DFT results

Compound & Symmetry & Functional & Remark & Result & expt. \\
\hline
NiCu2Zn & P4/mmm & DFT-PBEsol & - & electrical resistivity at 300 K 4 uOhm cm & - \\
LiPtGaAl & F-43m & DFT-PBEsol & - & atomic volume 14 Å³/atom & - \\
Ba2MgMoO6 & Fm-3m & r2SCAN with independent particles and HSE06's gap, at long wavelengths & - & long-wavelength birefringence in the independent-particle approximation 0.000; index of refraction n(λ → ∞) at the independent-particle level 2.20 & - \\
InAlO3 & P63/mmc & r2SCAN+rVV10 & - & calculated Kane energy parameter of the lowest vertical band-to-band transition 3.08 eV & - \\
YBiO2Br2 & Pmma & r2SCAN+rVV10 & - & ρ 6.62 g/cm³; E_hull (compound itself excluded from the hull) 6 meV atom⁻¹; cohesive energy 4.87 eV/atom & - \\
MgSn4O2(BO3)2 & P-4 & DD-RSH-CAM with spin-orbit coupling & - & calculated bandgap 3.7 eV & - \\
GeF4 (tetrafluorogermane) & I-43m & hybrid DFT (HSE06) & - & calculated bandgap 8.1 eV & - \\
Pb2O(CO3) (dilead oxide carbonate) & P2_12_12_1 & r2SCAN+rVV10 & - & atomic volume 15 Å³/atom & volume 15.43 Å³/atom (diffraction) \\
Na2Cu2MgTe3 & P63mc & DFT (r2SCAN) & - & ΔE_f -0.7 eV/atom & - \\
CdAlSiAs3 & C222_1 & r2SCAN+rVV10 & - & ρ 4.66 g/cm³; E_hull (compound itself excluded from the hull) 17 meV atom⁻¹; cohesive energy 3.49 eV/atom & - \\
Na2GeWN4 & Pc & DFT (r2SCAN) & - & atomic volume 14 Å³/atom & - \\
K2Ta2WO9 & Cm & hybrid DFT (HSE06) & - & calculated bandgap 3.2 eV & - \\
Hg2Si2O5 & C2 & hybrid DFT (HSE06) & without LO-TO splitting & ω_max(Γ) 1103 cm-1 & - \\
Ta9O21(PO4) & I-4 & DFT (r2SCAN) & - & ΔE_f -3.0 eV/atom & - \\
ScSbTe & P4/nmm & DFT (r2SCAN) & - & atomic volume 26 Å³/atom & - \\
ordered CsBr1.5Cl1.5 & R3m & r2SCAN+rVV10 & - & atomic volume 33 Å³/atom & - \\